LaCuP (space group I41md); DFT-HSE06; density of states within about 0.2 eV of the Fermi energy 0.537 states/eV per atom
cubic MoNiAl2 (space group Fm-3m, No. 225), +1% biaxial strain in the (001) plane; DFT (LDA); density of states within about 0.2 eV of the Fermi energy 0.867 states/eV per atom; mean Fermi velocity ⟨v_F⟩ 3.843 10⁵ m/s; mean biaxial stress (tension positive) 2.110 GPa
AlB2-type CrB2 (space group P6/mmm); DFT (LDA); density of states within about 0.2 eV of the Fermi energy 0.825 states/eV per atom; mean Fermi velocity ⟨v_F⟩ 2.977 10⁵ m/s; max. atomic spin moment m_s 0.000 μ_B; spin polarisation of the electronic states near the Fermi level 48.11 % [experiment: ordered moment 0.5 μB (hexagonal C32 (AlB2-type), single crystal, for Cr, neutron scattering)]
orthorhombic Sc4As3S (space group Cmmm, No. 65), +1% biaxial strain in the (001) plane; MS-PBEl; density of states within about 0.2 eV of the Fermi energy 0.227 states/eV per atom